Calculated properties

We ran DFT-r2SCAN on ScHf in P-6m2 and found that its Fermi velocity (RMS average) is 3.09 10⁵ m/s, its unscreened plasma frequency along a is 3.44 eV, its plasma energy along the b direction is 3.44 eV and its unscreened plasma frequency along c is 3.50 eV.
When Th2Se5 in Pbcn, no. 60 (temperature: 600, bands: hse06, doping: 19) is calculated with Boltzmann transport with scattering in proportion to the density of states (r2SCAN's bands fitted to HSE06's, with spin-orbit coupling), the S (n_e = 10¹⁹ cm⁻³, T = 600 K, τ⁻¹ ∝ DOS) is -412 μV/K and the Seebeck coefficient α at n_h = 10¹⁹ cm⁻³ and T = 600 K with relaxation time τ ∝ 1/DOS is 485 μV/K.
We ran r2SCAN+U on gillespite-type CaCrSi4O10 and found that its mass per unit volume is 2.93 g/cm3 and its decomposition energy (negative if stable) is 24 meV atom⁻¹.
We ran DFT-r2SCAN on a (1 0 0)-oriented Aurivillius-phase SrBi2Ta2O9 surface in Cmc2_1, no. 36 and found that its valence band maximum below the vacuum level is 7.67 eV.
When Cu2ZnSnTe2Se2 in C2, no. 5 is calculated with DFT-r2SCAN, the total magnetic moment per atom is 0.00 μ_B/atom.
Experiment gives Li2SnSe3 (Cc) a volume of 25.08 Å³/atom (173 K, diffraction). When Li2SnSe3 in Cc, no. 9 is calculated with r2SCAN+rVV10, the cell volume per atom is 25.2 Å^3/atom.
We ran r2SCAN with the gap of HSE06, with independent particles on InTe in R3m and found that its largest principal refractive index at 1550 nm is 3.28.
We ran r2SCAN+U on CsTlNiF6 in Imma, no. 74 and found that its calculated direct gap E_g^dir is 2.23 eV.
We ran r2SCAN+rVV10 on a (0 0 1)-oriented Na3Cd11 surface in Immm, no. 71 and found that its E_surf is 0.65 J/m².
We ran DFT-r2SCAN on Ca2MgIrO6 in P21/c (remark: without scattering by spins) and found that its lattice contribution to the thermal conductivity along a at 300 K (Boltzmann transport, r2SCAN functional) is 5.38 W/m-K, its lattice contribution to the thermal conductivity along b at 300 K (Boltzmann transport, r2SCAN meta-GGA) is 5.32 W/m-K, its κ_L along c at 300 K (r2SCAN-BTE) is 5.90 W/m-K, its κ_L (avg., isotopically pure, 300 K, r2SCAN-BTE) is 5.56 W/m-K and its maximum directional lattice thermal conductivity at 300 K from the Boltzmann transport equation with r2SCAN is 5.95 W/m-K.
When β-Mn2GeO4 is calculated with DFT-r2SCAN, the calculated E_gap is 0.53 eV.
When HfTe4 in P4/mcc, no. 124 is calculated with Boltzmann equation in the hybrid HSE06 (remark: without scattering by electrons; metallic, and in good metals electrons carry most of the heat; the lattice part leaves out scattering by electrons, so may be too high), the κ_e at 300 K (Wiedemann–Franz, r2SCAN) is 9.30 W/m-K, the anisotropy factor κ_lat(max)/κ_lat(min) at T = 300 K from the BTE with the HSE06 hybrid functional is 1.71, the smallest eigenvalue of κ_lat (HSE06, phonon BTE, T = 300 K) is 2.83 W/m-K and the direction-averaged lattice thermal conductivity κ_lat at 300 K from the HSE06 phonon BTE is 3.50 W/m-K.
We ran r2SCAN+rVV10 on MgGa2Se2S2 in R-3m, no. 166 and found that its total magnetic moment per atom is 0.00 μ_B/atom.
When RbBSe3 in P2_1/c, no. 14 is calculated with DFT-r2SCAN, the mass per unit volume is 3.99 g/cm3, the decomposition energy (negative if stable) is -1 meV atom⁻¹ and the energy of cohesion is 3.57 eV/atom.
When Ag2In2TeS3 in C2, no. 5 is calculated with DFT-r2SCAN, the lattice contribution to the thermal conductivity along a at 300 K (Boltzmann transport, r2SCAN functional) is 0.91 W/m-K, the lattice contribution to the thermal conductivity along b at 300 K (Boltzmann transport, r2SCAN meta-GGA) is 0.67 W/m-K, the κ_L along c at 300 K (r2SCAN-BTE) is 0.88 W/m-K, the Λ at κ_cum/κ_L = 0.5 (r2SCAN phonon BTE, 300 K) is 26.4 nm, the κ_L (avg., isotopically pure, 300 K, r2SCAN-BTE) is 0.79 W/m-K and the relative weight of four-phonon processes in the scattering of heat-conducting phonons at 300 K (r2SCAN Boltzmann transport) is 28.8 %.
In experiments on SrSO4 (Pnma), the density is 4 g/cm³ (celestite, specific gravity). We ran r2SCAN+rVV10 on celestine (SrSO4) and found that its mass per unit volume is 4.04 g/cm3, its decomposition energy (negative if stable) is -330 meV atom⁻¹ and its energy of cohesion is 5.22 eV/atom.